First-principles data

Formula & Symmetry & System & Functional & Remark & Electronic permittivity & experiment \\
\hline
CsCl-type cesium iodide & - & - & r²SCAN & - & 3.09 & electronic permittivity 3.02 \\
K2Mo2O7 & P-1 & on the r2SCAN+D4 structure & r²SCAN & - & 3.19 & - \\
hexagonal perovskite Ba$_5$Nb$_4$O$_{15}$ & - & - & HSE06 & - & 4.36 & - \\
rock-salt BaS & Fm-3m & on the r2SCAN+rVV10 structure & r²SCAN with spin-orbit coupling, by independent particles and with the shift to HSE06's gap & - & 4.38 & electronic permittivity 4.64 (rock-salt) \\
orthorhombic copper germanate & - & - & PBEsol & - & 6.05 & electronic permittivity 3.5 (along x, axis labelled x in source) \\
cubic lithium fluoride & Fm$\bar{3}$m, no. 225 & r²SCAN-relaxed geometry & HSE06 & on the structure from r²SCAN & 1.97 & electronic permittivity 1.96 \\
zinc-blende boron phosphide & - & - & PBE0 & - & 8.26 & electronic permittivity 8.6 (zincblende) \\
rhombohedral bismuth telluride & - & at the r2SCAN+rVV10 geometry & r²SCAN+rVV10 with independent particles and HSE06's gap & - & 24.7 & electronic permittivity 85 (in the basal plane) \\
orthorhombic cobalt niobate & Pbcn, no. 60 & - & PBE & - & 7.74 & - \\
celestine (SrSO4) & Pnma & on the r2SCAN structure & r²SCAN with independent particles and HSE06's gap & - & 2.73 & - \\
tetragonal cadmium diphosphide & - & r²SCAN-relaxed geometry & r²SCAN with independent particles and G0W0's gap & - & 8.32 & CdP2 (tetragonal): electronic permittivity 8.1 (single crystal, in the basal plane, 300 K, infrared reflectivity oscillator fit) \\
anglesite (lead sulfate) & - & - & r²SCANh & - & 3.40 & - \\
trigonal barium nickel tantalate & P$\bar{3}$m1, no. 164 & at the r2SCAN+rVV10 geometry & HSE06 & on the structure from r²SCAN+rVV10 & 4.36 & - \\
trigonal Mn$_4$Nb$_2$O$_9$ & P$\bar{3}$c1, no. 165 & r2SCAN+U relaxed structure & HSE06 & on the structure from r²SCAN+U & 4.62 & - \\
paraelectric antimony sulfoiodide & - & - & PBE & - & 8.22 & SbSI (phase not stated): electronic permittivity 10 (along c, 295 K) \\
inverse spinel magnesium ferrite & Imma, no. 74 & r²SCAN-relaxed geometry & HSE06 & on the structure from r²SCAN & 4.69 & - \\
CoTa2O6 & P42/mnm & on the r2SCAN structure & HSE06 & on the structure from r²SCAN & 4.84 & - \\
B1 rubidium fluoride & - & - & PBEsol & - & 2.15 & electronic permittivity 1.93 (NaCl structure, 290 K) \\
tetragonal scheelite bismuth vanadate & I4$_1$/a, no. 88 & - & RPBE & - & 6.81 & - \\
layered perovskite lanthanum dititanate & P2$_1$, no. 4 & - & HSEsol & - & 4.81 & - \\
monoclinic CaTe$_2$O$_5$ & P2$_1$/c, no. 14 & - & RPBE & - & 3.35 & - \\
monoclinic strontium gallate & P2$_1$/c, no. 14 & - & r²SCAN & - & 3.17 & - \\
2H-molybdenum diselenide & P6$_3$/mmc, no. 194 & - & r²SCANh & - & 11.6 & electronic permittivity 17.1 (2H, in the basal plane, infrared reflectivity) \\
NaCl-type potassium iodide & - & - & r²SCAN+D3 & - & 2.77 & electronic permittivity 2.7 (table mostly at 300 K) \\
scheelite-type potassium periodate & - & - & r²SCAN0 & - & 2.48 & - \\
LiBa4Ta3O12 & P63mc & - & BLYP & - & 4.50 & - \\
cubic strontium fluoride & Fm$\bar{3}$m, no. 225 & - & r²SCAN+D3 & - & 2.17 & electronic permittivity 2.07 (on a single crystal) \\
BGO (bismuth germanate) & - & - & HSE06 & - & 3.87 & electronic permittivity 4.33 (at room temperature, by infrared reflectivity, on a single crystal) \\
rhombohedral neodymium aluminate & R$\bar{3}$c, no. 167 & - & LDA & - & 4.59 & - \\
monoclinic Bi$_4$O$_3$(BO$_3$)$_2$ & P2$_1$/c, no. 14 & - & RPBE & it relaxed far from the starting structure & 4.85 & - \\
ilmenite-type cobalt titanate & - & - & B3LYP & - & 5.29 & electronic permittivity 5.18 (ilmenite, single crystal, in the basal plane, 300 K, far-infrared reflectivity fit) \\
CaCuP2O7 & P21/c & - & RPBE & - & 3.48 & - \\